LuInO3 (R-3c) | SevenNet-l3i5 (machine-learned potential) | volume per atom 14.1 A^3/atom
Pt, P = 10 GPa | DFT (PBEsol) | room-temperature resistivity 6.9 uOhm cm; vs expt.: Pt (face-centered cubic, Fm-3m) at ambient pressure: resistivity = 10.6 μΩ cm
AlN, (0001) biaxial strain, ε = -1% | PET-MAD-S 1.6 (machine-learned potential) | strain energy 2.971 meV atom⁻¹ | average in-plane stress (tensile positive) -4.666 GPa
KO3Ta (Pm-3m), (001) biaxial strain, ε = +2.4% | PBE0@PBE | calculated smallest direct gap 5.068 eV; vs expt.: unstrained KO3Ta (Pm-3m): smallest direct gap = 4.35 eV (single crystal, spectroscopic ellipsometry)
Li3As (P63/mmc), +2% uniaxial strain along [0001] | DFT (PBEsol) | unit-cell edge length a 4.354 Å | c-axis length 7.933 Å | ρ_calc 2.441 g/cm3 | mean nearest-neighbour distance 2.566 Å | minimum first-shell coordination distance d_min of Li 2.514 Å | first-shell Li bond distance (max.) 2.853 Å; vs expt.: unstrained Li3As (Na3As type, P63/mmc): a = 4.377, c = 7.801 Å, density = 2.45 g/cm³ (X-ray density)
B2 CoAl (Pm-3m) | optB88-vdW (remark: doubtful) | mean magnitude of the group velocity on the Fermi surface 2.862 10⁵ m/s
graphite (C) (P63/mmc) | rev-vdW-DF2 | B_0 161 GPa; vs expt.: bulk modulus = 34 GPa (graphite, crystalline graphite)
fluorite CdF2 (Fm-3m) | optB88-vdW | polycrystalline Poisson's ratio ν (Hill average) 0.380 | v_L (polycrystal) 4.636 km s⁻¹ | transverse acoustic velocity v_T in polycrystalline form 2.042 km s⁻¹ | elastic Debye temperature θ_D 287.7 K; vs expt.: Poisson's ratio = 0.36 (fluorite, 295 K, Hill average of single-crystal constants, ultrasonic pulse), longitudinal speed of sound = 4.838 km/s (fluorite, 295 K, Hill average of single-crystal constants, ultrasonic pulse), transverse speed of sound = 2.26 km/s (fluorite, 295 K, Hill average of single-crystal constants, ultrasonic pulse), Debye temperature = 328.5 K (fluorite, calorimetric)
CGa2S (P63/mmc) | DFT-LDA | DOS within ~0.2 eV of E_F 0.189 states/eV per atom
K2Li2STe (Imma) | DFT (PBEsol) | transverse acoustic velocity v_T in polycrystalline form 2.236 km s⁻¹ | elastic Debye temperature θ_D 251.3 K
MgGeN2 (R-3m) | DFT (PBEsol) | hole eff. mass (directional harmonic avg.) 0.715 m₀ | Hill-averaged shear modulus G_H 152.7 GPa | E_Hill 364.4 GPa | second-order elastic constant C11 454.8 GPa | second-order elastic constant C12 114.2 GPa
zinc-blende ZnS (F-43m), +2.4% biaxial strain in the (001) plane | DFT (PBEsol) (remark: doubtful) | lattice strain perpendicular to the (001) planes -3.010 %